Compound & Space group & measured & Theory & Computed band gap [eV] \\
\hline
AuBi₁₅Ge₁₆Te₄₈ & C2, no. 5 & - & DFT-HSE06 & 0.35 \\
ZnNaAs & P4/nmm, no. 129 & - & DFT-HSE06 & 1.28 \\
SnGa₂CdO₆ & R3, no. 146 & - & an optimally tuned hybrid with spin-orbit coupling & 3.72 \\
MoBe₇Cd₁₆O₂₄ & Pm, no. 6 & - & DFT-HSE06 & 0.00 \\
Sn₇Ti₃O₂₀ & Cmmm, no. 65 & - & an optimally tuned hybrid with spin-orbit coupling & 4.22 \\
pyrophanite (TiMnO₃) & R3̄, no. 148 & - & r²SCAN+U & 2.64 \\
tetragonal InLiO₂ & - & optical gap = 4.0 eV (from a Tauc plot, at an unstated temperature, by diffuse reflectance, on a powder) & G0W0 with spin-orbit coupling & 3.92 \\
GaMg₆LiO₈ & P4/mmm, no. 123 & - & DFT-HSE06 & 4.46 \\
Zn8Ga15ZrO32 & R-3m & - & r²SCANh & 0.00 \\
R-phase FeBiO₃ & - & - & r²SCAN+rVV10 & 1.89 \\
InEuN & P4/nmm, no. 129 & - & DFT-r2SCAN & 0.00 \\
TeSe₂ & C2, no. 5 & - & G0W0 with spin-orbit coupling & 1.09 \\
Re₂KO₄F₇ & P2/c, no. 13 & - & r²SCAN+rVV10 & 3.57 \\
CoSi₁₅C₈N₃₂ & P1, no. 1 & - & DFT-HSE06 & 1.53 \\
BiGaO3 & R3c & - & DFT-HSE06 & 4.44 \\
TiLa₅Rb₁₈Sb₁₂O₃₆ & Cm, no. 8 & - & DFT-HSE06 & 1.69 \\